GGA-PBEsol predicts that tetragonal GaCuSe2 in #123 has a density of states N(E) averaged over approximately E_F ± 0.2 eV of 0.385 states/eV per atom and a mean Fermi velocity ⟨v_F⟩ of 7.848 10⁵ m/s.

SevenNet-0 (machine-learned potential) predicts that tetragonal SnCa6Sr in #123 has an elastic stiffness c44 of 8.65 GPa.

GGA-PBE predicts that tetragonal Ti2SrBaSe6 in #123 (at 2 GPa) has a volume of 25 Å³/atom.

AM05 predicts that rhombohedral GaIn2ScO6 in #146 has a hole conductivity effective mass (directional harmonic mean) of 1.997 mₑ.

LDA predicts that orthorhombic Ni5Pt in #47 (-3% uniaxial strain along [001]) has a net magnetization of 0.6 μB/atom.

SevenNet-l3i5 (machine-learned potential) gives TiSiO4 in R-3m a volume of 21 Å³/atom.

SevenNet-0 (machine-learned potential) gives HgSbSe2 in R-3m a volume of 26 Å³/atom.

As measured, SiC (F-43m) has a volume of 10.35 Å³/atom (diffraction). PW91 gives β-SiC a volume of 11 Å³/atom.

rev-vdW-DF2 predicts that trigonal Sn2S2SeTe in #156 has a density of states N(E) averaged over approximately E_F ± 0.2 eV of 0.536 states/eV per atom.

rigid-ion Morse (force field) gives SrFe2ZrO6 in P4/mmm (at 8 GPa) a volume of 11 Å³/atom.

r²SCAN predicts that CsCl-type AgLa in Pm-3m (-1% biaxial strain in the (001) plane) has a density of states N(E) averaged over approximately E_F ± 0.2 eV of 0.886 states/eV per atom and a mean Fermi velocity ⟨v_F⟩ of 5.203 10⁵ m/s.

Vashishta (force field) predicts that moganite (SiO2) (+2% uniaxial strain along [001]) has an energy difference ΔE with respect to the unstrained lattice of 0.905 meV atom⁻¹ and a uniaxial stress (+ tensile, − compressive) of 1.127 GPa.

SCAN predicts that monoclinic Cd7SeSTe5 in #8 has a hole conductivity effective mass (directional harmonic mean) of 0.188 mₑ.

GGA-PBE predicts that hexagonal Re6ScGe6 in #191 (on the lattice of ScMn6Ge6) has a density of states N(E) averaged over approximately E_F ± 0.4 eV of 0.650 states/eV per atom.

GGA-PBE predicts that trigonal Hg2Cd4STe5 in #156 (+1% uniaxial strain along [0001]) has an energy difference ΔE with respect to the unstrained lattice of 0.451 meV atom⁻¹ and a uniaxial stress (+ tensile, − compressive) of 0.501 GPa.

HSE06@PBE predicts that calcite-type AlBO3 has a computed band gap of 8.0 eV.